Simulation summary

According to Stillinger-Weber (force field), CdHgS2 (P3m1) has a bulk elastic modulus of 65 GPa.
According to optB88-vdW, Na4Br3Cl (Pm-3m) (+2% biaxial strain in the (001) plane) has an electron band mass of 0.34 m_0.
According to GGA-PBE, beta-MnO2 (P42/mnm) (remark: not the ground state) has a heat of formation of -1.66 eV/atom. When it is measured, the formation enthalpy is -520 kJ/mol (298 K, Kubaschewski thermochemical tables).
According to GGA-PBEsol, Co6RhRu (Pmm2) has a density of electronic states g(E) within roughly 0.2 eV on either side of the Fermi level of 1.132 states/eV per atom, a spin polarization near the Fermi level of -10.27 % and a highest spin magnetic moment among all atomic sites of 1.636 μ_B.
At the GGA-PBEsol level, Zr2PbBaO6 (I4mm) (+1% uniaxial strain along [100]) (remark: doubtful) shows a reciprocal of the direction-averaged inverse hole effective mass of 1.440 m_0.
According to GGA-PBE, a sheet of MgPbO2 (remark: without LO-TO splitting) has an ω_max(Γ) of 552 1/cm.
At the GGA-PBE level, LiRbSO (P3m1) shows a reciprocal of the direction-averaged inverse hole effective mass of 2.666 m_0.
According to GGA-PBE, TiHfO4 (P2/c) (-0.8% biaxial strain in the (001) plane) has a largest Hf–ligand distance in the first coordination shell of 2.203 Å and a lattice strain perpendicular to the (001) planes of 0.598 %.